- BeZn<sub>2</sub>CdSe<sub>4</sub> (beryllium zinc cadmium selenide) (space group #111): MACE-MPA-0 (machine-learned potential) elastic constant C44 34.56 GPa, Poisson's ratio (Hill average) 0.307, longitudinal speed of sound in a polycrystal 4.260 km/s, transverse speed of sound in a polycrystal 2.249 km/s, elastic Debye temperature 261.5 K
- SnSi2 (space group I41/amd): GFN1-xTB (tight binding) volume 25 Å³ per atom
- ordered In<sub>0.2</sub>Ga<sub>0.8</sub>As (space group #82): GFN1-xTB (tight binding) lowest optical phonon at the zone centre (negative if imaginary) 62.30 cm⁻¹
- FeCo<sub>2</sub>PdN (iron cobalt palladium nitride) (space group #123), sheared by +2.25% between the [110] and [001] axes: optB86b-vdW net moment 1.2 μB per atom
- Pd: DFT-HSE06 density of states within about 0.2 eV of the Fermi level 1.536 states/eV per atom, mean Fermi velocity 3.698 10⁵ m/s
- ordered Si<sub>0.125</sub>Ge<sub>0.875</sub> (space group #146): DFT-HSE06 computed band gap 0.0 eV
- LiCa<sub>2</sub>AgBr<sub>6</sub> (lithium calcium silver bromide) (space group #146), ε_[1-100] = +1.5%, uniaxial: DFT-PBEsol volume 28 Å³ per atom
- MoRe<sub>2</sub>S<sub>5</sub>Se (space group #8): HSE06+D3(BJ) energy of formation -0.7 eV per atom
- ordered Mg<sub>0.25</sub>Zn<sub>0.75</sub>Te (space group #215): MACE-MPA-0+D3(BJ) (machine-learned potential) volume 30 Å³ per atom
- Ta<sub>2</sub>Ru<sub>2</sub>RhCo<sub>3</sub> intermetallic (space group #12): DFT-r2SCAN computed band gap 0.0 eV
- InGa4N5 (space group I-4m2): PET-OMat-S (machine-learned potential) volume 13 Å³ per atom
- ordered Sc<sub>0.75</sub>In<sub>0.25</sub>N (space group #59): PET-OMAD-S (machine-learned potential) mean lattice thermal conductivity at 300 K 11.04 W/(m K), mean lattice thermal conductivity at 300 K with a single isotope of each element 11.04 W/(m K)
- Rb2Li4PSb (space group Pmm2): PBEsol+D4 (remark: without LO-TO splitting) top optical phonon 456 cm⁻¹
- Cu<sub>2</sub>ScLaO<sub>2</sub>Te<sub>2</sub> (space group #99): DFT-HSE06 (remark: doubtful: the cell is unstable against strain in DFT) elastic constant C11 152.2 GPa, elastic constant C12 44.67 GPa, elastic constant C13 49.94 GPa, elastic constant C33 104.4 GPa, elastic constant C44 -46.78 GPa
- SiZrCN (space group #160): MACE-MPA-0 (machine-learned potential) volume 11 Å³ per atom
- GeS<sub>2</sub> (space group #72), using the SiS<sub>2</sub> cell parameters: HSE06+D3 computed band gap 3.2 eV [experiment: unstrained GeS2 (phase not stated): band gap = 3.4 eV]
- In3P2As (space group P3m1): DFT-r2SCAN lattice constant a 4.223 Å, lattice constant c 10.35 Å, density 5.001 g/cm³, mean distance to the nearest neighbour 2.570 Å
- KNa2TlBrCl3 (space group Pm), -3% biaxial strain in the (001) plane: DFT-HSE06 lowest optical phonon at the zone centre (negative if imaginary) 46.25 cm⁻¹
- BaAlBSnO6 (space group R3): DFT (LDA) mean electronic relative permittivity 3.313, long-wavelength refractive index (mean over directions) 1.820, birefringence (extraordinary less ordinary index) -0.099
- Li<sub>2</sub>AuGe (lithium gold germanide) (space group #216): BEEF-vdW volume 16 Å³ per atom [experiment: volume = 14.68 Å³/atom (diffraction)]
- Y3Ir2Au (space group P4/mmm): DFT-r2SCAN density of states within about 0.2 eV of the Fermi level 0.498 states/eV per atom, Drude plasma energy (mean over directions) 5.050 eV, Drude plasma energy (in the basal plane) 5.072 eV, Drude plasma energy (along c) 5.007 eV, resistivity times mean free path, ρλ (mean over directions) 13.02 10⁻¹⁶ Ω m², resistivity times mean free path, ρλ (in the basal plane) 12.21 10⁻¹⁶ Ω m²
- Rb<sub>2</sub>CrF<sub>5</sub> (rubidium chromium fluoride) (space group #123): PBEsol+U net moment 0.0 μB per atom
- Sn<sub>2</sub>BeMgP<sub>2</sub>As<sub>2</sub> (space group #1), (001)-plane biaxial strain: +1%: PET-OMat-S (machine-learned potential) lowest optical phonon at the zone centre (negative if imaginary) 77.59 cm⁻¹
- ordered CaZnSi<sub>0.5</sub>Ge<sub>0.5</sub> (space group #187): HSE12+SOC (remark: without LO-TO splitting) top optical phonon 313 cm⁻¹
- scheelite-type ZrGeO<sub>4</sub>, (001) in-plane biaxial strain of +4.5%, no out-of-plane cell relaxation: DFT (LDA) computed smallest direct gap 3.241 eV
- YAg<sub>2</sub>Al<sub>3</sub> intermetallic (space group #191): DFT-r2SCAN lowest optical phonon at the zone centre (negative if imaginary) 83.23 cm⁻¹
- ZnIr2Ga (space group Fm-3m): N12 volume 14 Å³ per atom
- HfGeO<sub>4</sub> (space group #18): PET-OMat-S (machine-learned potential) volume 11 Å³ per atom [experiment: HfGeO4 (I41/a): volume = 10.34 Å³/atom (diffraction)]
- Ca<sub>2</sub>Ta<sub>2</sub>O<sub>7</sub> (calcium tantalum oxide) (space group #12): DFT-HSE06 computed band gap 6.3 eV
- wolframite-type VInO<sub>4</sub> (space group #13), (100) in-plane biaxial strain of +1.5%, no out-of-plane cell relaxation: DFT-PBEsol lowest optical phonon at the zone centre (negative if imaginary) 77.56 cm⁻¹, mean electronic relative permittivity 6.989, long-wavelength refractive index (mean over directions) 2.644
- TaMoC<sub>2</sub> (tantalum molybdenum carbide) (space group #160): DFT-PBEsol resistivity times mean free path, ρλ (mean over directions) 10.39 10⁻¹⁶ Ω m², resistivity times mean free path, ρλ (in the basal plane) 12.72 10⁻¹⁶ Ω m², resistivity times mean free path, ρλ (along c) 7.606 10⁻¹⁶ Ω m², Poisson's ratio (Hill average) 0.259, longitudinal speed of sound in a polycrystal 7.224 km/s, transverse speed of sound in a polycrystal 4.121 km/s
- AlB2-type YB<sub>2</sub> (space group #191): vdW-DF2 density of states within about 0.4 eV of the Fermi level 0.336 states/eV per atom, Drude plasma energy (mean over directions) 4.956 eV, Drude plasma energy (in the basal plane) 5.072 eV, Drude plasma energy (along c) 4.714 eV, resistivity times mean free path, ρλ (mean over directions) 12.29 10⁻¹⁶ Ω m², resistivity times mean free path, ρλ (in the basal plane) 11.43 10⁻¹⁶ Ω m²